DFT results

| Compound | Space group | Method | Volume [Å3/atom] | lab value |
|---|---|---|---|---|
| potassium ferrite | Pbca | LDA | 14.2 | volume = 15.55 Å³/atom (diffraction) |